I1 O3 Rb1 (R3m, no. 160) by HSE06 hybrid DFT (remark: without LO-TO splitting) → top optical phonon 793 cm⁻¹
Cl4 Cs1 Li3 (I-4m2, no. 119) by r2SCAN meta-GGA (remark: without LO-TO splitting) → top optical phonon 405 cm⁻¹
ScPdP (F-43m) by r2SCAN+rVV10 (remark: without LO-TO splitting) → top optical phonon 265 cm⁻¹
Ga2 S2 Te1 (I41md, no. 109) by r2SCAN+rVV10 (remark: without LO-TO splitting) → top optical phonon 392 cm⁻¹
Li4 P2 Sr1 (R-3m, no. 166) by r2SCAN meta-GGA (remark: without LO-TO splitting) → top optical phonon 452 cm⁻¹
norsethite BaMg(CO3)2 (R-3m, no. 166) by r2SCAN meta-GGA (remark: without LO-TO splitting) → top optical phonon 1462 cm⁻¹
Mo2 O8 Pb1 Tl2 (R-3m, no. 166) by r2SCAN+rVV10 (remark: without LO-TO splitting) → top optical phonon 923 cm⁻¹
Au1 Na1 S1 (Cmcm, no. 63) by r2SCAN+rVV10 (remark: without LO-TO splitting) → top optical phonon 347 cm⁻¹
LiBaP (P-6m2) by r2SCAN meta-GGA (remark: without LO-TO splitting) → top optical phonon 371 cm⁻¹
Cd2 I1 Sb3 (C2/c, no. 15) by r2SCAN+rVV10 (remark: without LO-TO splitting) → top optical phonon 188 cm⁻¹
gamma-Na2MoO4 by r2SCAN meta-GGA (remark: without LO-TO splitting) → top optical phonon 918 cm⁻¹ [lab value: Na2MoO4 (cubic spinel, Fd-3m): highest zone-centre phonon = 888 cm⁻¹ (powder, 300 K, Raman spectroscopy)]
In2 Mg1 Se4 (P-1, no. 2) by r2SCAN+rVV10 (remark: without LO-TO splitting) → top optical phonon 319 cm⁻¹
La1 S3 Sc1 (Pnma, no. 62) by r2SCAN+rVV10 (remark: without LO-TO splitting) → top optical phonon 362 cm⁻¹
Bi1 O2 Se1 Y1 (I4mm, no. 107) by r2SCAN meta-GGA (remark: without LO-TO splitting) → top optical phonon 492 cm⁻¹
Ba2 O6 Sn1 Ti1 (Fm-3m, no. 225) by r2SCAN meta-GGA (remark: without LO-TO splitting) → top optical phonon 755 cm⁻¹
Ba3TeO6 (R-3) by r2SCAN meta-GGA (remark: without LO-TO splitting) → top optical phonon 698 cm⁻¹